First-principles data

Crystal; Symmetry; Case; Method; Remark; Result; experiment
Ni3AgCu2Al2; Pmmm; constrained to the Pt3AgCu2Al2 lattice; r²SCAN; -; calculated VBM–CBM gap 0.00 eV; -
SrRu2Se6; P-31m; -; GGA-PBEsol; -; "lowest optical-branch frequency at the BZ center (negative for an imaginary mode) -63.14 1/cm; R at 589 nm 45.53 %; refractive index n (λ = 589 nm) 3.450; k at 589 nm 2.352; refractive index n (λ = 193 nm) 1.840; k at 193 nm 1.563"; -
AgCu2PS4; I-42m; -; WC; -; "G_VRH 24.11 GPa; modulus of elasticity (Hill average) 66.05 GPa; C11 112.3 GPa; C12 78.75 GPa; C13 72.42 GPa"; -
B11 TiAg; -; +0.8% [110] uniaxial strain; LAK; -; DOS near E_F (about ±0.2 eV) 0.364 states/eV per atom; -
Cd3STe2; Imm2; (001) biaxial strain, ε = -1%; r²SCAN; -; volume per atom 31.5 A^3/atom; -
AlBN2; P-4m2; (110) biaxial strain, ε = -3%; GGA-PBEsol; -; strain perpendicular to the (110) plane 2.508 %; -
Sc2YAlN4; Cm; -; HSE; -; E − E(P4mm ordering) -40.32 meV per atom; -
ordered FrNa0.5Li0.5Se; P-4m2; -; HSE; -; "calculated lowest direct bandgap 2.752 eV; 50th-percentile optical transition energy 6.454 eV"; -
Ti2TaMoS8; Pmm2; -; r2SCAN+rVV10; -; "R at 589 nm 30.19 %; refractive index n (λ = 589 nm) 3.280; refractive index n (λ = 193 nm) 1.560; k at 193 nm 2.007"; -
Ga4Se3S; P63mc; at 6 GPa; HSE06+D3; -; calculated lowest direct bandgap 2.148 eV; -
NaAgGaBO4; I-4; -; r²SCAN; -; formation energy -1.87 eV/atom; -
zircon-type LuCrO4; -; collinear AFM, moments changing sign from one (001) plane to the next; GGA-PBEsol; -; volume per atom 12.5 A^3/atom; LuCrO4 (I41/amd): volume = 12.76 Å³/atom (diffraction)
Y2Si2O7; Fd-3m; -; MACE-MPA-0 (machine-learned potential); -; "G_VRH 118.8 GPa; modulus of elasticity (Hill average) 302.9 GPa; C11 406.9 GPa; C12 133.2 GPa; C44 108.1 GPa; polycrystalline Poisson's ratio ν (Hill average) 0.275"; "Y2Si2O7 (C2/m): shear modulus = 65 GPa, Poisson's ratio = 0.32; Y2Si2O7 (beta (type C), C2/m): Young's modulus = 188 GPa (ceramic, 300 K, nanoindentation)"
N; C2221; external pressure of 0.5 GPa; M06-SX; -; "calculated lowest direct bandgap 10.37 eV; 50th-percentile optical transition energy 14.78 eV"; N2 (Pa-3): optical gap = 8.5 eV (film, 6 K, VUV absorption)
TiPtAl2; P4/mmm; -; mBEEF; -; formation energy -0.83 eV/atom; -
SnGe11; C222; -; r²SCAN; -; formation energy 0.02 eV/atom; -
Zr3PdSi3; C2/m; +3% biaxial strain in the (001) plane; r²SCAN; -; "cell length a 10.48 angstrom; lattice constant b 4.022 angstrom; cell parameter along the c axis 12.78 angstrom; theoretical density 6.139 g/cm3; mean NN distance 2.570 angstrom; smallest first-neighbour distance of palladium 2.435 angstrom"; -
HfRh6Ga; P4/mmm; -; SCAN; doubtful: it includes the strain energy of another functional's geometry; formation energy -0.56 eV/atom; -
YAlO3; Pnma; under biaxial strain of +1% in the (001) plane, other dimensions fixed; HSE06+BSE; -; refractive index at 589 nm including excitonic effects 2.028; unstrained YAlO3 (Pnma): refractive index = 1.95 (single crystal, at 370 nm, Ce-activated)
SrCa2MoN4; Pmn21; external pressure of 2 GPa; DD-r2SCANH; -; calculated lowest direct bandgap 4.326 eV; -
W2RuB2; P4/mbm; -; MS-B86bl; -; calculated VBM–CBM gap 0.00 eV; -
Au3Ag4; Immm; -; GGA-PBEsol; -; volume per atom 16.7 A^3/atom; -
W2MoSe4Te2; P3m1; under biaxial strain of +1.5% in the (0001) plane, other dimensions fixed; HSE06+D3; -; m_e* 0.38 m_e; -
Cu2CdSiSe2Te2; Fmm2; -; GGA-PBEsol; -; formation energy -0.22 eV/atom; -
Hf4Zn2Ga5; P2/m; -; HSE; -; volume per atom 17.6 A^3/atom; -
LuSbO3; R3m; -; PBEsol+D3(BJ); -; m_e* 0.64 m_e; -
LuCuO2; R-3m; -; GGA-PBEsol; -; volume per atom 14.4 A^3/atom; -
Ag3NO3Se; R3c; +0.5% [1-100] uniaxial strain; GGA-PBEsol; -; "total energy per atom referenced to zero strain 0.027 meV per atom; σ_uniaxial (tensile > 0) 0.136 GPa"; -
Co2Sn3; P-3m1; -; SevenNet-0 (machine-learned potential); without LO-TO splitting; maximum zone-center phonon frequency (no LO-TO splitting) 173 1/cm; -
Y3CuO6; P-1; -; r²SCAN; -; m_e* 2.02 m_e; -
ZnWN2; P63mc; external pressure of 10 GPa; GGA-PBEsol; -; DOS near E_F (about ±0.2 eV) 0.031 states/eV per atom; -
Mo4W5; P-3m1; -; r²SCAN; -; volume per atom 15.8 A^3/atom; -